Calculated properties

crystal, symmetry, theory, remark, theoretical bandgap [eV], measured
lithium zinc aluminum sulfide LiZnAlS3, Cmc21, hybrid DFT (HSE06), -, 4.0, -
NbZnGa2, I4/mmm, revTPSS, -, 0.0, -
In2SiO5, P-1, r²SCAN+rVV10, -, 3.1, -
PtCuBe2, Fm-3m, DFT (r2SCAN), -, 0.0, -
MgGa3GeP5, I-42d, hybrid DFT (HSE06), -, 2.2, -
TlRhGeS4, R-3, hybrid DFT (HSE06), -, 1.9, -
zinc tantalum oxide Zn4Ta2O9, P-3c1, DFT (r2SCAN), -, 3.6, -
La8Ta7SiO31F, P1, r²SCANh, -, 4.6, -
Ta8Nb3Ge3C6As3, C2/m, DFT (r2SCAN), -, 0.0, -
ordered Mg0.75Cd0.25Te, P-43m, r²SCAN+rVV10, -, 2.4, "Mg0.75Cd0.25Te (alloy, F-43m): band gap 2.8 eV (film)"
intermetallic CoNiAl2, Fm-3m, DFT (r2SCAN), -, 0.0, -
M-YTaO4, C2/c, hybrid DFT (HSE06), -, 5.7, band gap 5.0 eV (transmittance)
iridium boride IrB, P-6m2, DFT (r2SCAN), -, 0.0, -
Ba3TiS5, I4/mcm, hybrid DFT (HSE06), -, 2.2, -
Th3GeSi4, Fdd2, hybrid DFT (HSE06), -, 0.0, -
scandium chromium molybdenum oxide Sc4Cr5MoO24, P1, hybrid DFT (HSE06), -, 3.2, -
LiLa2LuSi2O8F2, P-1, DFT (r2SCAN), -, 5.5, -
Al3S4Cl, C2, hybrid DFT (HSE06), -, 3.4, -
Li24Hf12AsN23, R3, DFT (r2SCAN), -, 1.9, -
GdCu8Cd3GaGe3Te4Se12, Pm, hybrid DFT (HSE06), -, 0.7, -
lithium magnesium gallium phosphide LiMgGaP2, Fdd2, HSE06 with spin-orbit coupling, -, 2.0, -
lead chromium oxide PbCrO4, I41/amd, hybrid DFT (HSE06), -, 2.8, PbCrO4 (P21/c): band gap 2.3 eV
Sr5Cu12ZrSi6Se24, C2, r²SCANh, -, 1.0, -
BeV2O6, C2, DFT (r2SCAN), -, 2.9, -
LiAlGe2N4, Pc, hybrid DFT (HSE06), -, 4.6, -
lithium copper aluminum oxide Li7CuAl8O16, R-3m, hybrid DFT (HSE06), -, 4.3, -
ordered Ga0.75Al1.25O3, R3, hybrid DFT (HSE06), -, 6.3, -
HfCoP, Pnma, hybrid DFT (HSE06), -, 0.0, -
cesium scandium oxide Cs4Sc3O6, P-31m, DFT (r2SCAN), -, 0.2, -
MgCdAlSi2N5, I-42d, hybrid DFT (HSE06), -, 3.9, -
iron tungsten nitride FeWN2, P63mc, DFT (r2SCAN), -, 0.0, -
samarium oxide Sm2O3, C2/m, r²SCANh, 4f levels left out, 5.1, "Sm2O3 (B-form, C2/m): optical gap 5.04 eV (film, 298 K, UV absorption edge)"